B₂CrW (space group No. 109) by DFT (r2SCAN) → largest spin moment within a sphere 1.11 μB
WCrRh6 (space group P-6m2) by DFT (r2SCAN) → largest spin moment within a sphere 2.67 μB
Ba₂IrMgO₆ (space group No. 225) by DFT (r2SCAN) → largest spin moment within a sphere 1.10 μB
B₂CaCoFe (space group No. 119) by DFT (r2SCAN) → largest spin moment within a sphere 1.22 μB
H₂V (space group No. 139) by DFT (r2SCAN) → largest spin moment within a sphere 1.31 μB
H₃O₅V₂ (space group No. 8) by r2SCAN+U+rVV10 → largest spin moment within a sphere 1.34 μB
CeFeSi (space group No. 129) by DFT (r2SCAN) → largest spin moment within a sphere 1.48 μB
C₆Ca₃Fe₂MgO₁₈ (space group No. 2) by r2SCAN+U → largest spin moment within a sphere 3.49 μB
Cs₂MnTe₃ (space group No. 63) by r2SCAN+rVV10 → largest spin moment within a sphere 4.05 μB
AgO₇Si₂Zr (space group No. 5) by DFT (r2SCAN) → largest spin moment within a sphere 0.47 μB
Al₉Ti₂Y₃ (space group No. 71) by DFT (r2SCAN) → largest spin moment within a sphere 0.73 μB
CeTlZn (space group No. 194) by DFT (r2SCAN) → largest spin moment within a sphere 1.15 μB
CrMgO₇P₂ (space group No. 2) by r2SCAN+U → largest spin moment within a sphere 3.05 μB
CaMo2O4 (space group Fd-3m) by r2SCAN+U → largest spin moment within a sphere 1.77 μB, best other order less best altermagnet -0.6 meV per magnetic atom
HfMnGe (space group Pnma) by DFT (r2SCAN) → largest spin moment within a sphere 3.31 μB, best other order less best altermagnet -38 meV per magnetic atom
Fe₇Mn₆ (space group No. 166) by DFT (r2SCAN) → largest spin moment within a sphere 3.80 μB
AlO₄Ti₂ (space group No. 82) by r2SCAN+U → largest spin moment within a sphere 0.94 μB
CuFeRh₂ (space group No. 225) by DFT (r2SCAN) → largest spin moment within a sphere 3.36 μB
V₅Zn (space group No. 65) by DFT (r2SCAN) → largest spin moment within a sphere 1.58 μB
Ce₄PuS₁₀ (space group No. 87) by DFT (r2SCAN) → largest spin moment within a sphere 4.10 μB
MnS₈V₄ (space group No. 12) by DFT (r2SCAN) → largest spin moment within a sphere 4.09 μB
MgMn₄P₂ (space group No. 65) by DFT (r2SCAN) → largest spin moment within a sphere 3.33 μB
Sr2MnBr6 (space group P21/c) by r2SCAN+U+rVV10 → largest spin moment within a sphere 4.52 μB, mean spin splitting in the top 1 eV of filled states 0.012 eV, mean spin splitting in the bottom 1 eV of empty states 0.008 eV, best other order less best altermagnet 0.2 meV per magnetic atom
Co₂Ga₃Y (space group No. 63) by DFT (r2SCAN) → largest spin moment within a sphere 0.88 μB
CoFeO₁₂Ta₄ (space group No. 65) by r2SCAN+U → largest spin moment within a sphere 3.48 μB
Gd₂OSe₂ (space group No. 62) by DFT (r2SCAN) → largest spin moment within a sphere 6.87 μB, mean spin splitting in the top 1 eV of filled states 0.010 eV, mean spin splitting in the bottom 1 eV of empty states 0.003 eV, best other order less best altermagnet 0.1 meV per magnetic atom
Li2Mn(HPO4)(PO4) (space group P21) by r2SCAN+U → largest spin moment within a sphere 3.36 μB, best other order less best altermagnet -1.5 meV per magnetic atom
B₄HfMn (space group No. 55) by DFT (r2SCAN) → largest spin moment within a sphere 1.65 μB, best other order less best altermagnet -15 meV per magnetic atom
BaO₆Rh₂ (space group No. 162) by DFT (r2SCAN) → largest spin moment within a sphere 0.48 μB
Gd₂O₇Si₂ (space group No. 62) by DFT (r2SCAN) → largest spin moment within a sphere 6.85 μB, best other order less best altermagnet -0.2 meV per magnetic atom
AlIrU (space group No. 189) by DFT (r2SCAN) → largest spin moment within a sphere 1.93 μB; vs expt.: ordered moment = 0.93 μB (for U, give or take 0.1, at a low temperature, by neutron diffraction, on a single crystal)
As₂F₁₂Mn (space group No. 122) by r2SCAN+U → largest spin moment within a sphere 4.34 μB, mean spin splitting in the top 1 eV of filled states 0.000 eV, mean spin splitting in the bottom 1 eV of empty states 0.00 eV, best other order less best altermagnet 0.0 meV per magnetic atom